Calculated properties

Formula & Space group & Case & Functional & Remark & Result & experiment \\
\hline
monoclinic Bi₄WSi₅O₁₈ & Pm & - & r2SCAN & - & net magnetization 0.00 μB per atom & - \\
tetragonal CdGa₂SnAs₄ & I4̄2m & - & r2SCAN & - & shear modulus μ 34 GPa; E-modulus 87 GPa & - \\
hexagonal Ca₃InN₃ & P6₃/m & - & r2SCAN & - & B_0 80 GPa & - \\
orthorhombic Er₃NiSn₂ & Pnma & - & r2SCAN+rVV10 & 4f levels left out & theoretical band gap 0.00 eV & - \\
monoclinic Ag₂ZnSiTe₂Se₂ & C2 & neutral V_Zn & r2SCAN+rVV10 & - & total magnetic moment difference (cell with one vacancy minus perfect cell) 0.00 μ_B & - \\
Pd5Ag2Sn & I4/mmm & - & r2SCAN & - & net magnetization 0.00 μB per atom & - \\
tetragonal Cd₂GeS₄ & I4̄2m & - & HSE06+D3 & - & volume 24.1 Å³ per atom & - \\
(100)-oriented monoclinic Ca₅Au₄ surface & P2₁/c & - & r2SCAN & - & WF 3.22 eV & - \\
monoclinic Tb₂PdGe₂ & C2/m & - & r2SCAN+rVV10 & - & shear modulus μ 57 GPa; E-modulus 144 GPa & - \\
Ag2HgSnTe2Se2 & P1 & no spin & r2SCAN+rVV10 & - & E_form -0.20 eV atom⁻¹ & - \\
tetragonal Ba₂GdTaO₆ & - & - & r2SCAN & the magnetic order is undecided & largest atom-resolved magnetic moment 6.84 μ_B; saturation magnetisation μ_0M_s 0.53 T; FM stabilisation energy against the most favourable competing order 0.0 meV per magnetic atom & - \\
orthorhombic Sr₂Cu₂In & Immm & - & r2SCAN+rVV10 & - & B_0 44 GPa & - \\
orthorhombic LiEu₃O₄ & Pnma & - & r2SCAN & - & volume 14.2 Å³ per atom & volume 14.51 Å³/atom (diffraction) \\
Mn2Ti3O8 & C2/m & - & r2SCAN & - & volume 11.2 Å³ per atom & - \\
hexagonal BTe & P6₃/mmc & - & HSE06 & - & theoretical smallest valence-to-conduction band separation at the same k-point 3.04 eV & - \\
monoclinic Cs₁₆Hg₇ZnI₈Br₂₄ & Cm & - & HSEsol & - & bandgap calculated with spin–orbit coupling (SOC) 3.39 eV; calculated density 4.56 g/cm^3; E_hull (compound itself excluded from the hull) 7 meV atom⁻¹ & - \\
(331)-oriented orthorhombic SrLaAl₃O₇ surface & Cmm2 & - & r2SCAN & - & surface formation energy 1.48 J m⁻² & - \\
(110)-oriented orthorhombic CaGaAlSe₄ surface & Ama2 & - & r2SCAN+rVV10 & - & ionization potential 6.49 eV & - \\
cubic Mg₇ZnSc₁₆O₃₂ & P4̄3m & - & r2SCAN0 & - & E_form -3.59 eV atom⁻¹ & - \\
orthorhombic HfAsSe & Immm & neutral V_Se & r2SCAN+rVV10 & - & total magnetic moment difference (cell with one vacancy minus perfect cell) 0.00 μ_B & - \\
(011̄2)-oriented rhombohedral K₃SbSeS₃ surface & R3c & - & r2SCAN & - & surface formation energy 0.30 J m⁻² & - \\
rhombohedral Pt₃Cu₂ & R3̄m & - & r2SCAN & - & B_0 229 GPa & - \\
monoclinic Cu₂ZnSiTeSe₃ & Cm & - & HSE06 & - & E_form -0.48 eV atom⁻¹ & - \\
1T-NiTe₂ & - & - & optB86b-vdW & - & E_form -0.23 eV atom⁻¹ & formation enthalpy -21 kcal/mol (298 K) \\
TiNiSi-type MnCoSi & - & - & r2SCAN & - & calculated density 6.54 g/cm^3; E_hull (compound itself excluded from the hull) -12 meV atom⁻¹; cohesive energy per atom 4.66 eV atom⁻¹; density of states at the Fermi energy 0.20 per eV per atom & - \\
(100)-oriented FeSi-type CoSi surface & - & spin-unpolarized & r2SCAN & - & WF 4.56 eV & CoSi (P213): work function 4.87 eV (polycrystal) \\
monoclinic BaCu₁₀P₄ & C2/m & - & r2SCAN & - & net magnetization 0.00 μB per atom & - \\
tetragonal BaMg₂Ga₂N₄ & P4/m & - & r2SCAN & - & B_0 128 GPa & - \\
(010)-oriented monoclinic AgBi₅Nb₄O₁₈ surface & Cm & - & r2SCAN+rVV10 & from the mean of two faces 1.7 eV apart & electron affinity (semilocal DFT) 3.27 eV; semilocal ionization energy 5.59 eV & - \\
triclinic Sb₁₆Se₂₁S₃ & P1̄ & Sr_Sb & r2SCAN+rVV10, against HSE06's band edges & - & depth of the donor charge transition level from the CBM 1.19 eV; acceptor ionisation energy (E_A − E_V) 0.28 eV; deepest defect level measured from the nearest band edge 0.28 eV & - \\
monoclinic ScHf₅N₅ & C2/m & - & r2SCAN & - & volume 12.6 Å³ per atom & - \\
tetragonal Ta₄CoNi & I422 & - & r2SCAN & - & B_0 235 GPa & - \\